Simulation summary

compound & symmetry & theory & volume per atom [A^3/atom] & observed \\
\hline
GeSi$_3$ & P-4m2, No. 115 & DFT-r2SCAN & 20.7 & - \\
MoSe$_4$W & C2/m, No. 12 & rev-vdW-DF2 & 20.6 & - \\
Cs$_2$HfS$_3$ & P2$_1$/m, No. 11 & DFT-PBEsol & 28.5 & - \\
Al$_4$As$_5$B$_4$PSb$_2$ & P1, No. 1 & DFT-PBEsol & 18.7 & - \\
TiMo2 & P21/m & DFT-PBEsol & 15.4 & - \\
Nb4AsP3 & Cm & DFT-r2SCAN & 16.3 & - \\
low cristobalite (O$_2$Si) & - & SevenNet-l3i5 (machine-learned potential) & 15.4 & volume 14.36 Å³/atom (301 K, diffraction) \\
MoRuN2 & P63/mmc & PET-OMat-S (machine-learned potential) & 10.0 & - \\
collapsed tetragonal As$_2$CaFe$_2$ & - & DFT-PBEsol & 15.8 & - \\
zinc blende GeSi & - & PET-OMat-S (machine-learned potential) & 22.0 & - \\
Ge$_4$HfSi$_4$Ti$_2$Zr & P2, No. 3 & DFT-PBEsol & 15.7 & - \\
Co$_2$NPd$_2$ & P4/mmm, No. 123 & DFT-PBE & 12.1 & - \\
O$_4$SiTi & Pmn2$_1$, No. 31 & PBE+U & 9.5 & - \\
Ge$_2$W & I4/mmm, No. 139 & DFT-PBE & 15.4 & - \\
CKNS & Pbcm, No. 57 & MACE-MPA-0 (machine-learned potential) & 22.2 & volume 20.93 Å³/atom (diffraction) \\
tetragonal Cu2GaBSe4 & I-4, #82 & DFT (LDA) & 18.5 & - \\